Simulation summary

[PET-OMat-S (machine-learned potential)] Y2Ir2Cu in Immm: bulk modulus K = 121 GPa
[HSE06 hybrid DFT] AgMnInTe3 in P1, +1.5% biaxial strain in the (100) plane: calculated bandgap energy = 1.24 eV
[HSE06 hybrid DFT] cubic GaIn₃ in Pm3̄m, cubic (remark: doubtful: it includes the strain energy of another functional's geometry): E_f = 0.05 eV atom⁻¹
[DFT (PBEsol)] rhombohedral O₃SrZr in R3̄c, rhombohedral: cell volume per atom = 13.7 A^3/atom [measured: O3SrZr (Pnma): volume = 13.79 Å³/atom (diffraction)]
[PET-OMAD-S (machine-learned potential)] rhombohedral AsHgInSe in R3m, rhombohedral: single-crystal elastic constant C44 = 17.56 GPa, ν (Hill average) = 0.329, longitudinal sound velocity vl (polycrystalline) = 3.378 km s⁻¹, speed of sound (shear waves, polycrystal) = 1.706 km s⁻¹, θD from elastic constants = 186.3 K
[HSE06 hybrid DFT] Mg2STe in R3m: calculated bandgap energy = 2.32 eV
[DFT (PBEsol)] trigonal Ba₃O₂P₂Se₆ in P3̄m1, trigonal, -1.5% biaxial strain in the (0001) plane (remark: doubtful): ε∞ (isotropic average) = 5.745, mean long-wavelength refractive index = 2.397
[MACE-MPA-0 (machine-learned potential)] cubic ClK₂O₆Sc in Fm3̄m, cubic: lowest zone-center optical phonon frequency (negative if imaginary) = -340.4 cm⁻¹
[DFT (PBEsol)] trigonal HgTe₂Zn in P3m1, trigonal, -1.5% biaxial strain in the (11-20) plane: strain-induced change in total energy = 3.151 meV/atom, mean biaxial stress (tension positive) = -1.079 GPa
[LAK] orthorhombic CN₃Ta₄ in Pmm2, orthorhombic: mean density of states in a window of roughly ±0.2 eV centred on EF = 0.429 states/eV per atom
[HSE06 hybrid DFT] orthorhombic GePb₂Si in I2₁2₁2₁, orthorhombic (remark: doubtful: it includes the strain energy of another functional's geometry): E_f = 0.31 eV atom⁻¹
[DFT-LDA] hexagonal Ga₅IrZr₃ in P6̄2m, hexagonal: E_f = -0.74 eV atom⁻¹
[HSE06 hybrid DFT] tetragonal CuGe₂PdSc in I4̄m2, tetragonal, -1.2% biaxial strain in the (001) plane: calculated bandgap energy = 0.00 eV
[HSE06 hybrid DFT] trigonal AlGeMo in P3₂12, trigonal: mean density of states in a window of roughly ±0.2 eV centred on EF = 0.472 states/eV per atom
[r2SCAN meta-GGA] rhombohedral F₆NiPt in R3̄, rhombohedral (remark: without LO-TO splitting): ω_max(Γ) = 587 cm⁻¹
[HSE06 hybrid DFT] tetragonal Ag₂CoSnTe₄ in I4̄2m, tetragonal (remark: not the ground state; doubtful: it includes the strain energy of another functional's geometry): E_f = -0.28 eV atom⁻¹
[DFT (PBEsol)] tetragonal Ag₂BiGaSe₄ in I4̄, tetragonal: lowest zone-center optical phonon frequency (negative if imaginary) = 15.21 cm⁻¹, ε∞ (isotropic average) = 10.28, mean long-wavelength refractive index = 3.206
[WC] tetragonal FeIr₂Ta in I4̄m2, tetragonal, on the lattice of CrFeIr2: net magnetization = 0.16 Bohr magnetons per atom
[HSE06 hybrid DFT] tetragonal AgC₂Rb in P4/mmm, tetragonal: calculated bandgap energy = 3.70 eV
[DFT-LDA] SrCP2 in R-3m: E_f = 0.04 eV atom⁻¹
[DFT (PBEsol)] orthorhombic HfLuZr₂ in Cmmm, orthorhombic: E_f = 0.08 eV atom⁻¹
[r2SCAN meta-GGA] TaRh5 in P-62m: cell volume per atom = 14.3 A^3/atom
[r2SCAN meta-GGA] tetragonal Cu₂GeMgSe₄ in I4̄2m, tetragonal: density = 4.955 g/cc, mean nearest-neighbour (NN) spacing = 2.428 Å, lattice parameter a = 5.720 Å, cell parameter along the c axis = 11.06 Å, mean distance d_avg of the 4 nearest atoms from the Mg site = 2.590 Å
[TPSS] tetragonal CaS₂ in I4/mcm, tetragonal: calculated bandgap energy = 1.34 eV